DFT results

At the HSE level, Cu2MgIn2S5 in C2221, No. 20 shows a calculated E_g of 1.57 eV.
At the HSE level, CaSnO3 (calcium metastannate) in Pnma, No. 62 shows a calculated E_g of 4.26 eV. Experimentally, it has a band gap of 4.6 eV (powder, diffuse reflectance).
At the r2SCAN+rVV10 level, φ-AgIn2 in I4/mcm, No. 140 shows a calculated E_g of 0.00 eV. Measurements on it find a band gap of 0 eV (C16, a metal, no gap).
According to HSE, ordered Ga0.875Al0.125P in F-43m, No. 216 has a calculated E_g of 2.27 eV.